Calculated properties

[HSE06] MnN2Se2 (P-3m1), -1.5% biaxial strain in the (0001) plane: calculated band gap = 0.00 eV
[HSE12s] mitrofanovite Pt3Te4 (R-3m): calculated band gap = 0.00 eV; vs observed: band gap 0 eV (trigonal layered mitrofanovite, metallic, no gap)
[r²SCAN] RuNi6Cu (P4/mmm): calculated band gap = 0.00 eV
[r²SCAN] Ba3Al3CdAu4 (Cm): calculated band gap = 0.00 eV
[LDA] Ca3Cd2AsP3 (Cm): calculated band gap = 0.00 eV
[TASK] PdAg6Au2In3 (P3m1): calculated band gap = 0.00 eV
[r²SCAN+D3(BJ)] bismuthinite (Bi2S3) (Pnma), uniaxially strained by -1% along [001]: calculated band gap = 1.63 eV; vs observed: unstrained Bi2S3 (Pnma): band gap 1.3 eV (298 K)
[r²SCAN] AuGa4Sb (R-3m), with the lattice vectors of AuSn4Sb: calculated band gap = 0.00 eV
[r²SCAN] ZnMnO2F2 (Cmmm): calculated band gap = 0.00 eV
[HISS+SOC] SnPtSSe3 (Pm): calculated band gap = 1.26 eV
[vdW-DF3-opt2] okayamalite (Ca2B2SiO7), +2% strain along [100], no Poisson relaxation: calculated band gap = 5.64 eV
[MGGAC] Y6WS12 (R-3): calculated band gap = 1.01 eV
[r²SCAN] CdCu2O3 (Pmmn), on the lattice of SrCu2O3: calculated band gap = 0.00 eV
[HSE06] CuAl3P2S2 (P-4m2), with the lattice vectors of CuAl3P2Se2: calculated band gap = 2.38 eV
[PBEsol] TiRu2MoN4 (P-3m1): calculated band gap = 0.00 eV
[CAM-B3LYP] Sb2SO5 (Cm), at 5 GPa: calculated band gap = 6.07 eV
[MVS] HfMo2S8 (P-3m1): calculated band gap = 0.98 eV
[HISS] TaNbIr10 (C2/m): calculated band gap = 0.00 eV
[rSCAN] MnFePtNi (P4mm), at 12 GPa (remark: not the ground state): calculated band gap = 0.00 eV
[HSE06+D3] ScOI (C2/m): calculated band gap = 3.14 eV
[HSE06] Li3Mg (Fm-3m), with the lattice vectors of Li3Tl: calculated band gap = 0.00 eV
[PBEsol] SiPd2 (I4/mmm), applied [100]–[001] shear of +1.12%: calculated band gap = 0.00 eV; vs observed: unstrained SiPd2 (P-62m): band gap 0 eV (a metal, no gap)
[r²SCAN+SOC] Mg5Cd (Amm2): calculated band gap = 0.00 eV
[HSE06@PBE] In3AlAs4 (Pm), P1 atomic arrangement with 42% mixed pairs: calculated band gap = 0.73 eV